Simulation summary

Calculations on β-strontium cyanamide with rev-vdW-DF2 yield a computed smallest direct gap of 3.949 eV.
When CaCl2 (Pnnm) is measured, the band gap is 10.5 eV (single crystal, XPS and quantum yield). Calculations on calcium chloride [Fm-3m] with DFT (LDA) yield a computed band gap of 4.47 eV.
With PET-MAD-S 1.6 (machine-learned potential), we obtain for HfZrTi2N4 [I-4m2] a shear modulus (Hill average) of 140.8 GPa, a Young's modulus (Hill average) of 351.9 GPa, an elastic constant C11 of 525.0 GPa, an elastic constant C12 of 89.93 GPa, an elastic constant C13 of 90.31 GPa and an elastic constant C33 of 521.7 GPa.
With HSE06@PBE, we obtain for alpha-MgH2 [P42/mnm] (at 2.5 GPa) a computed smallest direct gap of 5.941 eV.
Calculations on Zn4SO3 [P-43m] with PET-OMAD-S (machine-learned potential) yield a transverse speed of sound in a polycrystal of 2.489 km/s and an elastic Debye temperature of 352.1 K.
Calculations on AuGa2 [Fm-3m] with DFT-PBEsol yield an energy of formation of -0.25 eV per atom.
With DFT-PBEsol, we obtain for AlCu3 [Pmmm] (using the NiCu3 cell parameters) an electron-phonon coupling constant λ of 0.210 and an electrons' mean free path at 300 K of 24.66 nm.
Calculations on Na2O [Fm-3m] (at 15 GPa) with WC yield a computed band gap of 2.79 eV.
With DFT-PBEsol, we obtain for Ag2Sn [R-3m] (remark: doubtful) a mean Fermi velocity of 11.18 10⁵ m/s.
When SrTe (Fm-3m) is measured, the bulk modulus is 39.5 GPa (powder). Calculations on rock-salt strontium telluride [Fm-3m] with DFT-PBEsol yield a bulk modulus of 36 GPa.
Calculations on wurtzite ZnO [P63mc] (+1.6% biaxial strain in the (0001) plane, other dimensions held) with Tersoff (force field) yield an energy relative to the unstrained cell of 5.991 meV/atom and a mean in-plane stress, positive in tension of 4.929 GPa.
With TPSS, we obtain for ZrSiC2 [P3m1] an energy of formation of -0.10 eV per atom.
With DFT-PBEsol, we obtain for CdMg2Bi2 [P-3m1] a density of states within about 0.2 eV of the Fermi level of 0.290 states/eV per atom.
Calculations on SrMg2As2 [P-3m1] with PBEsol+D3(BJ) yield a volume of 23.8 Å³ per atom.
Calculations on ScInN2 [R-3m] with SCAN yield a hole mass (harmonic mean over directions) of 0.420 m_e.
With PET-OMat-S (machine-learned potential), we obtain for VCd3 [I4/mmm] (remark: doubtful: it relaxed to a cell whose proportions differ from the given one's by over 8%) a shear modulus (Hill average) of 16.67 GPa, a Young's modulus (Hill average) of 45.79 GPa, an elastic constant C11 of 83.11 GPa, an elastic constant C12 of 47.98 GPa, an elastic constant C13 of 57.60 GPa and an elastic constant C33 of 59.67 GPa.
Calculations on BeZnS2 [P-4m2] (under uniaxial strain of +1% in the [100] direction) with PW91 yield a hole mass (harmonic mean over directions) of 0.447 m_e.
With GW (G₀W₀@LDA), we obtain for K2S [Fm-3m] a computed band gap of 4.13 eV.
Calculations on palladium ((001) biaxial strain, ε = -3%) with DFT-PBE yield a resistivity times mean free path, ρλ (in the basal plane) of 4.077 10⁻¹⁶ Ω m², a resistivity times mean free path, ρλ (along c) of 4.390 10⁻¹⁶ Ω m², an energy relative to the unstrained cell of 12.64 meV/atom and a mean in-plane stress, positive in tension of -4.686 GPa.
With DFT-HSE06, we obtain for T2-MgAl2C2 [P-3m1] (-1.6% biaxial strain in the (11-20) plane) a computed smallest direct gap of 3.853 eV.
With DFT-PBEsol, we obtain for KSnP [P6_3/mmc] a volume of 30.5 Å³ per atom.
Experimentally, ZrC (Fm-3m) has a zone-centre TO phonon of 13 THz (zone-centre optical mode, TO and LO not distinguished). With DFT (LDA), we obtain for rock-salt ZrC [Fm-3m] (remark: without LO-TO splitting) a top optical phonon of 448 cm⁻¹.
When CsTiBr3 (P63/mmc) is measured, the volume is 32.27 Å³/atom (diffraction). With DFT (LDA), we obtain for CsTiBr3 [P63/mmc] a volume of 28.3 Å³ per atom.
With DFT-PBEsol, we obtain for V3N [P6_322] (using the Ni3N cell parameters) a density of states within about 0.2 eV of the Fermi level of 1.078 states/eV per atom.